First-principles data

## H8 N2 S2 Sn4 (space group C2/c), +1% equibiaxial strain in (001)
rVV10 results
volume per atom: 17 Å³ per atom

## orthorhombic palladium monosilicide, +0.75% [010] uniaxial strain
PET-OMat-S (machine-learned potential) results
volume per atom: 15 Å³ per atom
measured: unstrained PdSi (Pnma): volume = 14.65 Å³/atom (diffraction)

## intermetallic HfZrPd12In2 (space group I4/mmm)
r2SCAN results
bulk modulus: 172 GPa

## C4 Nb2 Si1 Ta1 (space group P3m1), ordered P3m1 structure with 10% unlike-atom pairs
r2SCAN results
volume per atom: 13 Å³ per atom

## KTlO (space group C2/m), +0.8% uniaxial strain along [100]
evGW@r²SCAN results
calculated minimum direct band gap: 3.091 eV

## intermetallic Ti3Cu4 (space group I4/mmm), -2.4% equibiaxial strain in (001)
r2SCAN results
volume per atom: 13 Å³ per atom
measured: unstrained Ti3Cu4 (I4/mmm): volume = 13.86 Å³/atom (diffraction)

## hafnium molybdenum vanadium nitride (HfMo3V2N6) (space group P3m1)
vdW-DF2 results
volume per atom: 11 Å³ per atom

## calcium magnesium phosphide (CaMg2P2) (space group I4/mmm)
LDA results
remark: doubtful: it includes the strain energy of another functional's geometry
formation energy per atom: -0.8 eV/atom

## Cu2SiTe3 (space group Imm2)
MS-B86bl results
formation energy per atom: -0.1 eV/atom

## C12H10CuN12 (space group P-1)
r²SCAN+D3(BJ) results
calculated electronic band gap: 1.9 eV

## lutetium iron silicide (LuFeSi) (space group P-62m)
r²SCAN+SOC results
density of electronic states g(E) within roughly 0.2 eV on either side of the Fermi level: 0.709 states/eV per atom
maximum local spin moment: 2.689 Bohr magnetons
largest orbital moment magnitude on any atom: 0.058 Bohr magnetons

## ordered Mg0.4Zn0.6Se (space group Imm2)
PBEsol results
calculated electronic band gap: 1.6 eV

## Ge3 Ni2 Pd1 Pt1 Si1 (space group Pm), -2.4% [001] uniaxial strain
optB88-vdW results
volume per atom: 15 Å³ per atom

## Sr2MoO5 (space group I4mm)
DD-r²SCANH results
calculated electronic band gap: 6.2 eV

## intermetallic Ta2WMo6 (space group C2/m), +1% [001] uniaxial strain
MACE-MPA-0 (machine-learned potential) results
strain energy per atom: 1.574 meV atom⁻¹
uniaxial normal stress (compression negative): 3.108 GPa

## La3Li2Sn2 (space group Immm), +2.4% biaxial strain in the (001) plane
vdW-DF2 results
density of electronic states g(E) within roughly 0.2 eV on either side of the Fermi level: 0.990 states/eV per atom

## MnGe4S5 (space group I4), no spin
PBEsol results
calculated electronic band gap: 0.0 eV

## V5Mn4Cu (space group P4/mmm), at 6 GPa
v2-sregTM results
density of electronic states g(E) within roughly 0.2 eV on either side of the Fermi level: 0.529 states/eV per atom

## Pb2 S1 Sn1 Te2 (space group Imm2)
PBEsol results
formation energy per atom: -0.4 eV/atom

## Be2 Cd3 S1 Se4 (space group I-4m2)
mBJ results
effective mass of electrons: 0.22 m₀

## Ba2CuNi3P8 (space group P-4m2), -3.6% uniaxial strain along [110]
HSE06 results
calculated electronic band gap: 0.0 eV

## intermetallic Co5Pd2Ni5 (space group C2/m), -1% equibiaxial strain in (010)
r2SCAN results
volume per atom: 11 Å³ per atom

## intermetallic Sc4IrCu3 (space group I4/mmm), ordered I4/mmm structure with 50% unlike-atom pairs
r2SCAN results
mass per unit volume: 6.932 g/cm^3
average distance from each atom to its closest neighbor: 2.788 Å
length of lattice vector a: 4.555 Å
unit cell dimension c: 25.99 Å

## intermetallic TiNi7 (space group P-6m2)
SevenNet-l3i5 (machine-learned potential) results
lowest zone-centre optic mode frequency (negative when imaginary): 126.4 cm-1